{"formula": "Mg2Zn2S3Se", "sg": "P3m1", "xc": "r2SCAN", "volume [Å³ per atom]": 21.9}
{"formula": "AgTe3", "sg": "Im-3m", "xc": "MACE-MPA-0 (machine-learned potential)", "volume [Å³ per atom]": 29.0, "experimental value": "AgTe3 (R3m): volume = 28.44 Å³/atom (diffraction)"}